DFT results

| compound | space group | system | method | remark | result | experimental value |
|---|---|---|---|---|---|---|
| monoclinic I2 Mg2 S1 Sb2 Se3 | Cm | - | DFT-r2SCAN | - | enthalpy of formation -0.88 eV/atom | - |
| tetragonal Al1 Ba1 Cd1 Ga2 | I-4m2 | - | PET-MAD-S 1.6 (machine-learned potential) | - | lowest q = 0 optical phonon frequency ν_opt (minus sign if imaginary) 65.34 cm-1 | - |
| FeCo3Al2 | P4/mmm | - | HSEsol | - | density of states within about 0.4 eV of the Fermi energy 0.167 states/eV per atom; spin polarisation near the Fermi level 27.72 %; largest local spin magnetic moment μ_spin 3.257 μ_B | - |
| rhombohedral Ga1 In1 S2 | R3m | - | DFT-PBEsol | - | enthalpy of formation -0.43 eV/atom | - |
| Ca2AuO2Br | R-3m | -3% biaxial strain in the (0001) plane | DFT (LDA) | - | atomic volume 18.0 A^3/atom | - |
| trigonal Al1 As1 In2 Sb2 | P3m1 | biaxial ε_∥ = +1%, (0001) plane | DFT-PBEsol | - | lowest q = 0 optical phonon frequency ν_opt (minus sign if imaginary) 24.33 cm-1 | - |
| Cd2Ge2AsP3 | C2 | -2% uniaxial strain along [100] | DFT-HSE06 | - | longest As–neighbour distance in the first coordination sphere 2.640 angstrom; average lateral strain 0.607 % | - |
| Sc3SiO | P4/mbm | - | DFT (LDA) | - | calculated bandgap 0.00 eV | - |
| rhombohedral Cs1 I2 Tl1 | R3m | - | DFT-r2SCAN | - | lowest q = 0 optical phonon frequency ν_opt (minus sign if imaginary) 32.46 cm-1; relative permittivity ε_r (electronic contribution, averaged over directions) 3.559; polarization-averaged long-wavelength refractive index 1.887; optical anisotropy Δn (n_e − n_o) -0.032 | - |
| rhombohedral cesium hexafluoroosmate(V) | R-3m | sheared by +3.6% between the [1-100] and [11-20] axes | HSE12s | - | largest local spin magnetic moment μ_spin 1.772 μ_B; total energy per atom referenced to zero strain 0.558 meV atom⁻¹; stress in shear 0.256 GPa | - |
| cubic Ga1 Mg3 N1 | Pm-3m | - | AM05 | - | density of states within about 0.2 eV of the Fermi energy 0.310 states/eV per atom | - |
| monoclinic Al3 As1 Ga1 N2 P1 | Cm | - | vdW-DF-cx | - | density of states within about 0.4 eV of the Fermi energy 0.155 states/eV per atom | - |
| orthorhombic potassium cyanide | Pmmn | - | DFT-r2SCAN | - | calculated lowest direct bandgap 5.921 eV | - |
| trigonal Mg3 S5 Se1 Zn3 | P3m1 | - | PET-OMAD-S (machine-learned potential) | - | bulk modulus K 62 GPa | - |
| triclinic Ba1 O3 Sb1 | P-1 | - | DFT-HSE06 | - | enthalpy of formation -2.01 eV/atom | - |
| orthorhombic Ga1 In5 P4 Sb2 | C222 | uniaxial strain ∥ [010]: +1%, transverse dimensions constant | DFT-PBEsol | - | total energy per atom referenced to zero strain 0.693 meV atom⁻¹; σ (uniaxial, tension positive) 0.818 GPa | - |
| monoclinic Fe1 Se2 Ta1 Te1 | Pm | - | MS-B86bl | not the ground state; doubtful: it includes the strain energy of another functional's geometry | enthalpy of formation -0.43 eV/atom | - |
| cubic Co5 Nb1 | F-43m | at 6 GPa | DFT-HSE06 | - | atomic volume 12.3 A^3/atom | - |
| YAgTe2 | P-3m1 | - | SCAN | - | calculated bandgap 0.79 eV | - |
| monoclinic O1 Si1 Ti4 | P2/m | - | DFT-r2SCAN | - | atomic volume 14.1 A^3/atom | - |
| orthorhombic Ag1 Au1 Sn8 | C222 | biaxial ε_∥ = +1%, (100) plane | PET-OMat-S (machine-learned potential) | - | total energy per atom referenced to zero strain 1.022 meV atom⁻¹; avg. in-plane stress (+ = tension) 0.556 GPa | - |
| tetragonal Bi1 H1 Mg1 Pb1 | P4/nmm | - | DFT-r2SCAN | - | density 7.846 g/cm³; average nearest-neighbor distance ⟨d_NN⟩ 2.706 angstrom; a 4.611 angstrom; c 8.790 angstrom; mean bond length between the Pb site and its 4 nearest neighbours 2.469 angstrom | - |
| SrGeTa2O8 | C2/m | - | DFT-PBEsol | - | shear modulus (VRH average) 30.13 GPa; E_VRH 75.35 GPa; VRH Poisson's ratio 0.250; aggregate compressional wave velocity V_P 3.886 km s⁻¹; isotropic aggregate V_S 2.243 km s⁻¹ | - |
| trigonal Br6 Cs1 In1 Sr1 | P312 | lattice fixed to that of CsSrInCl6 | DFT-r2SCAN | without LO-TO splitting | highest phonon wavenumber at q = 0 (without LO–TO splitting) 203 cm-1 | - |
| cubic P1 Pt1 Ru1 | F-43m | - | r2SCAN+SOC | - | atomic volume 14.4 A^3/atom | - |
| γ′-trinickel aluminide | Pm-3m | biaxially strained by +1.6% in the (001) plane, cell otherwise fixed | MS0 | - | density of states within about 0.2 eV of the Fermi energy 0.379 states/eV per atom; average Fermi velocity 3.518 10⁵ m/s; spin polarisation near the Fermi level -46.78 %; largest local spin magnetic moment μ_spin 0.406 μ_B; total energy per atom referenced to zero strain 7.938 meV atom⁻¹; avg. in-plane stress (+ = tension) 6.845 GPa | unstrained Ni3Al (cubic Cu3Au type (L1_2), Pm-3m): ordered moment 0.075 μB (for Ni, magnetisation) |
| NbFeNiSi2 | I-4m2 | - | MACE-MPA-0 (machine-learned potential) | - | shear modulus (VRH average) 87.06 GPa; E_VRH 229.3 GPa; C11 288.0 GPa; C12 149.8 GPa; C13 172.2 GPa; C33 320.6 GPa | - |
| scheelite-type LuVO4 | I41/a | at 5 GPa | HSE12s | without LO-TO splitting | highest phonon wavenumber at q = 0 (without LO–TO splitting) 917 cm-1 | LuVO4 (I41/a) at ambient pressure: highest zone-centre phonon 830 cm⁻¹ (Raman) |
| tetragonal Ag2 Cd1 Pt1 | P4mm | - | MS0 | - | enthalpy of formation -0.07 eV/atom | - |
| HfZrTiN3 | P63mc | - | DFT-r2SCAN | - | density 8.975 g/cm³; average nearest-neighbor distance ⟨d_NN⟩ 2.217 angstrom; a 3.094 angstrom; c 16.05 angstrom; mean bond length between the Ti site and its 6 nearest neighbours 2.188 angstrom | - |
| rhombohedral As2 B4 P3 Sb1 | R3m | at 6 GPa | GFN1-xTB (tight binding) | - | density of states within about 0.2 eV of the Fermi energy 0.182 states/eV per atom | - |
| orthorhombic Sn6 Ta1 V5 | Immm | - | PET-MAD-S 1.6 (machine-learned potential) | - | atomic volume 20.4 A^3/atom | - |